Calculated properties

Formula, Space group, Functional, Remark, Result, observed
Tb₂O₂(CO₃), "Cmcm, No. 63", HSE, 4f levels left out, calculated direct gap Eg^dir 5.96 eV, -
HoYAc₂O₆, "P2₁/c, No. 14", HSE, 4f levels left out, calculated direct gap Eg^dir 5.95 eV; calculated band gap with SOC 5.78 eV; calculated smallest direct gap including spin–orbit coupling (SOC) 5.90 eV, -
MgHgO₂, "R-3m, No. 166", HSE, -, calculated direct gap Eg^dir 3.68 eV; calculated band gap with SOC 3.10 eV; calculated smallest direct gap including spin–orbit coupling (SOC) 3.61 eV, -
BiCu₃O₂(SeO₃)₂Br, "Pmmn, No. 59", HSE, -, calculated direct gap Eg^dir 3.08 eV; calculated band gap with SOC 2.89 eV, -
Tl₃La₂NdTe₆, "C2/m, No. 12", r2SCAN+rVV10, 4f levels left out, calculated direct gap Eg^dir 1.61 eV, -
Sr₂Cr₂O₇, "P-1, No. 2", HSE, -, calculated direct gap Eg^dir 2.30 eV, -
Cs₃CdBr₅, "I4/mcm, No. 140", HSE, -, calculated direct gap Eg^dir 4.36 eV; calculated band gap with SOC 4.21 eV; calculated smallest direct gap including spin–orbit coupling (SOC) 4.21 eV, -
NaMnIBr₂, "P2₁/m, No. 11", HSE, -, calculated direct gap Eg^dir 4.33 eV; calculated band gap with SOC 3.74 eV, -
Sr₂AgP, "R-3m, No. 166", HSE, -, calculated direct gap Eg^dir 1.08 eV; calculated band gap with SOC 0.98 eV, -
K3Sc(BO3)2, P-3m1, HSE, -, calculated direct gap Eg^dir 4.51 eV; calculated band gap with SOC 4.51 eV, -
Sr₃Lu₂O₅Br₂, "I4/mmm, No. 139", HSE, -, calculated direct gap Eg^dir 4.85 eV; calculated band gap with SOC 4.75 eV; calculated smallest direct gap including spin–orbit coupling (SOC) 4.75 eV, -
Sr₆Au(CN₂)₂N₃, "P2₁2₁2, No. 18", HSE, -, calculated direct gap Eg^dir 1.90 eV; calculated band gap with SOC 1.82 eV; calculated smallest direct gap including spin–orbit coupling (SOC) 1.84 eV, -
NaLa₂InSe₄, "P2/m, No. 10", HSE, -, calculated direct gap Eg^dir 1.58 eV; calculated band gap with SOC 1.14 eV, -
C₁₄H₂₆CoO₂₀S₂, "P-1, No. 2", HSE, -, calculated direct gap Eg^dir 3.80 eV, -
BaAl₂O₄, "P6₃22, No. 182", HSE, -, calculated direct gap Eg^dir 5.76 eV; calculated band gap with SOC 5.61 eV, "BaAl2O4 (P63): band gap = 5.8 eV (approximate), optical gap = 6.5 eV (roughly, at 10 K, by ultraviolet excitation spectroscopy, on a powder)"
C₁₄H₈N₂, "C2/c, No. 15", HSE, -, calculated direct gap Eg^dir 3.87 eV; calculated band gap with SOC 3.66 eV, -